Computed values

* AlAg (P-3m1), 2 + 2 superlattice: r2SCAN meta-GGA average volume per atom 16.5 A^3/atom [experiment: AlAg (R-3m): volume 17.18 Å³/atom (diffraction)]
* MnFe3PdNi (Pm): DFT (PBEsol) (remark: doubtful) average volume per atom 11.6 A^3/atom
* MoNi3 (P4/mmm): MACE-MPA-0 (machine-learned potential) average volume per atom 12.1 A^3/atom [experiment: MoNi3 (Pmmn): volume 11.90 Å³/atom (diffraction)]
* 1T-NbS2 (P-3m1): HSE06+D3(BJ) average volume per atom 17.7 A^3/atom
* Ba2AuAs (Fm-3m): r2SCAN meta-GGA average volume per atom 31.7 A^3/atom
* LuAgTe2 (P-3m1): DFT (PBEsol) average volume per atom 26.6 A^3/atom
* ordered Hf0.5Zr0.5B2 (P6/mmm), 2 + 2 superlattice: r2SCAN meta-GGA average volume per atom 10.1 A^3/atom
* NbCu2 (Fd-3m): r2SCAN meta-GGA (remark: doubtful) average volume per atom 13.6 A^3/atom